First-principles data

At the optB88-vdW level, nickel digermanide (NiGe₂) (Cmce, #64) (+2% biaxial strain in the (010) plane, other dimensions held) shows a density of states within about 0.4 eV of the Fermi level of 0.387 states/eV per atom.
Measurements on C10H10Cl4N2Pt (C2/m) find a volume of 11.74 Å³/atom (173 K, diffraction). According to rVV10, C₁₀H₁₀Cl₄N₂Pt (C2/m, #12) has a volume of 11.6 Å³/atom.
At the GGA-PBEsol level, In₂MoO₆ (I4̄2m, #121) shows an elastic constant C33 of 235.2 GPa, an elastic constant C44 of 42.76 GPa, a Poisson's ratio (Hill average) of 0.355, a longitudinal speed of sound in a polycrystal of 5.866 km/s, a transverse speed of sound in a polycrystal of 2.778 km/s and an elastic Debye temperature of 397.1 K.
According to mBEEF, La₄Sc₂O (I4/mmm, #139) has a density of states within about 0.2 eV of the Fermi level of 1.357 states/eV per atom.
At the vdW-DF3-opt1 level, CrB-type scandium monosilicide (+1% biaxial strain in the (100) plane) shows a density of states within about 0.2 eV of the Fermi level of 0.562 states/eV per atom and a mean Fermi velocity of 4.032 10⁵ m/s.
At the RPA@r²SCAN level, HgMg₂S₃ (P3m1, #156) shows a formation energy of -1.26 eV/atom.
According to SOGGA, Cu2C3S3 (P-1) has a density of states within about 0.4 eV of the Fermi level of 0.229 states/eV per atom.
At the PBEsol+SOC level, FePt₆Ni (P4/mmm, #123) (+2% biaxial strain in the (001) plane, other dimensions held) shows a density of states within about 0.2 eV of the Fermi level of 1.217 states/eV per atom, a largest spin moment on one atom of 3.166 μB and a largest orbital moment on one atom, in size of 0.098 μB.
At the LAK level, Sn₇Pb₇Si₂ (P3m1, #156) (remark: doubtful: it includes the strain energy of another functional's geometry) shows a formation energy of 0.23 eV/atom.
According to r²SCAN, SnGe5 (P21/m) (+0.5% biaxial strain in the (001) plane) has a theoretical band gap of 0.00 eV.
At the HSE level, BaTa₂S₆ (C2/m, #12) (+2% biaxial strain in the (100) plane, other dimensions held) shows a mean distance to the nearest neighbour of 2.422 Å, a shortest distance from Ta to its first shell of neighbours of 2.262 Å and a longest distance from Ta to its first shell of neighbours of 2.691 Å.
According to r²SCAN, Cd₂SnS₂Te (P3̄m1, #164) (on the lattice of Pb2SnS2Te) has a mean distance to the nearest neighbour of 3.004 Å and a mean distance from the Cd site to its 6 nearest neighbours of 3.047 Å.